Computed values

Crystal	Symmetry	Case	Theory	Remark	Result	observed
Y5AgCu2	I4/mcm, tetragonal	neutral V_Cu, 32-atom cell	r2SCAN+SOC	-	density of states within about 0.4 eV of the Fermi energy 1.133 states/eV per atom	-
SrLaCoH6	F-43m, cubic	neutral V_La, 36-atom cell	r2SCAN	-	density of states within about 0.4 eV of the Fermi energy 0.149 states/eV per atom; spin polarization around the Fermi energy 91.19 %; largest local spin magnetic moment μ_spin 0.882 Bohr magnetons	-
cubic CaMn7O12	-	-	PBEsol	not the ground state	density of states within about 0.4 eV of the Fermi energy 0.365 states/eV per atom; spin polarization around the Fermi energy -3.51 %; largest local spin magnetic moment μ_spin 3.409 Bohr magnetons	-
RhCoNi4Al6	Pmm2, orthorhombic	-	HSE06	-	density of states within about 0.4 eV of the Fermi energy 0.226 states/eV per atom; spin polarization around the Fermi energy 3.66 %; largest local spin magnetic moment μ_spin 1.461 Bohr magnetons	-
AgCuZn2	I-4m2, tetragonal	-	r2SCAN+SOC	-	density of states within about 0.4 eV of the Fermi energy 0.219 states/eV per atom	-
ThSi2-type YSi2	-	Sr_Y, 1 in 10	PBEsol+U	-	density of states within about 0.4 eV of the Fermi energy 0.430 states/eV per atom	-
LaYOs4	F-43m	Lu substituting for Y, 1 in 4	BLYP	-	density of states within about 0.4 eV of the Fermi energy 1.117 states/eV per atom	-
Ba3Pt7Ga2	C2/m, monoclinic	Au_Pt (6-fold site), 1 in 21	r2SCAN	-	density of states within about 0.4 eV of the Fermi energy 0.361 states/eV per atom	-
La10In3Sb3	P-62m, hexagonal	-	HISS	-	density of states within about 0.4 eV of the Fermi energy 0.803 states/eV per atom	-
Y2Pt4Ge3Si	P-4m2	neutral Ge interstitial, 30-atom cell	HSEsol	-	density of states within about 0.4 eV of the Fermi energy 0.283 states/eV per atom	-
Mn	I-43m, cubic	-	PBEsol	doubtful	density of states within about 0.4 eV of the Fermi energy 1.235 states/eV per atom; spin polarization around the Fermi energy 2.89 %; largest local spin magnetic moment μ_spin 2.491 Bohr magnetons	ordered moment 1.9 μB (for Mn)
InAlAs2	Amm2	-	PBEsol	-	density of states within about 0.4 eV of the Fermi energy 0.329 states/eV per atom	-
Pd3CuGa2	C2/c, monoclinic	Au_Cu, 1 in 4	BEEF-vdW	-	density of states within about 0.4 eV of the Fermi energy 0.260 states/eV per atom	-
NiGeP3	Cc	-	r2SCAN	-	density of states within about 0.4 eV of the Fermi energy 0.299 states/eV per atom	-
Rh2NiGa3	P4/mmm, tetragonal	neutral V_Rh, 24-atom cell	MS1	-	density of states within about 0.4 eV of the Fermi energy 0.422 states/eV per atom	-
CaLa2Pd3	P4/mmm, tetragonal	Y_La, 1 in 8	LDA	-	density of states within about 0.4 eV of the Fermi energy 0.645 states/eV per atom	-